Calculated properties

Q: What does r²SCAN+D4 give for ZnGeSb₂ (R3m, no. 160)?
A: The bulk modulus is 52 GPa.

Task: estimate the r2SCAN result for Cr2V3S4 (Cm).
Answer: bulk modulus 59 GPa

Task: estimate the r²SCAN+rVV10 result for Rb₇K₂Pt₂C₄I₅ (P2₁/m, no. 11).
Answer: bulk modulus 22 GPa

Task: estimate the PBEsol result for Mg₅Fe₃H₂₀ (I4̄, no. 82).
Answer: bulk modulus 66 GPa

Q: What does r2SCAN give for VCrB₂ (Amm2, no. 38)?
A: The bulk modulus is 303 GPa.

Task: estimate the r2SCAN result for HfPdSi (Pnma).
Answer: bulk modulus 181 GPa

Q: What does r2SCAN give for η-Nb₃Cr₃C?
A: The bulk modulus is 250 GPa.

Task: estimate the r²SCAN+rVV10 result for KNiCoTe₂ (I4̄m2, no. 119).
Answer: bulk modulus 36 GPa

Task: estimate the r2SCAN result for MnCoAs (P4/nmm, no. 129).
Answer: bulk modulus 119 GPa

Q: What does r2SCAN give for TiW2CoB3 (Cmcm)?
A: The bulk modulus is 318 GPa.

Q: What does r2SCAN give for Co2Ge3S8 (P-4)?
A: The bulk modulus is 38 GPa.

When SrCO3 (Pnma) is measured, the bulk modulus is 64 GPa (Brillouin scattering).
Task: estimate the r2SCAN result for strontianite (SrCO3) (Pnma).
Answer: bulk modulus 65 GPa

Task: estimate the r2SCAN result for ScHfPt6 (Fm-3m).
Answer: bulk modulus 236 GPa

Q: What does r2SCAN give for Ti₆CrFe₅N₂ (Imma, no. 74)?
A: The bulk modulus is 175 GPa.

Q: What does r2SCAN give for K₃RuO₃ (P4₂/mnm, no. 136)?
A: The bulk modulus is 40 GPa.

Q: What does r2SCAN give for TiVS₂ (P3̄m1, no. 164)?
A: The bulk modulus is 94 GPa.

Task: estimate the r2SCAN result for CaY₂CrFe₂C₆ (Amm2, no. 38).
Answer: bulk modulus 127 GPa

Q: What does r²SCAN+U give for Ti₁₁V₁₃O₅₄ (P1̄, no. 2)?
A: The bulk modulus is 13 GPa.

Task: estimate the r2SCAN result for ThMgFe₈B₂ (P6/mmm, no. 191).
Answer: bulk modulus 139 GPa

Task: estimate the r²SCAN+D4 result for half-Heusler yttrium platinum bismuth.
Answer: bulk modulus 100 GPa

Task: estimate the r2SCAN result for Tb₂FeCoC₂ (P4₂/mcm, no. 132).
Answer: bulk modulus 129 GPa

Q: What does r²SCAN+U give for MgNi₂O₄ (I4₁/amd, no. 141)?
A: The bulk modulus is 168 GPa.

When Ge (diamond, Fd-3m) is measured, the bulk modulus is 77.8 GPa (single crystal, from stiffness constants).
Q: What does r2SCAN give for Ge (I-42d)?
A: The bulk modulus is 73 GPa.

Task: estimate the r²SCAN+U result for Cu₂MoO₅ (C2/m, no. 12).
Answer: bulk modulus 107 GPa

Q: What does r2SCAN give for ThFe₂SiC (Cmcm, no. 63)?
A: The bulk modulus is 144 GPa.

In experiments on CeN (Fm-3m), the bulk modulus is 153 GPa (X-ray diffraction under pressure).
Task: estimate the r2SCAN result for cerium mononitride (Fm3̄m, no. 225).
Answer: bulk modulus 123 GPa

Q: What does r2SCAN give for Cr₆Ga₃CN₂ (Cmcm, no. 63)?
A: The bulk modulus is 144 GPa.

Task: estimate the r²SCAN+U result for Fe₃SnO₅F₃ (Pm, no. 6).
Answer: bulk modulus 160 GPa

Task: estimate the r2SCAN result for Ni3PtSi4 (P21/m).
Answer: bulk modulus 184 GPa

Q: What does r2SCAN give for W2B (I4/mcm)?
A: The bulk modulus is 349 GPa.

Q: What does r2SCAN give for Fe₃Pd (Pm3̄n, no. 223)?
A: The bulk modulus is 173 GPa.

Task: estimate the r2SCAN result for Fe₄Ga₂O₉ (C2/m, no. 12).
Answer: bulk modulus 168 GPa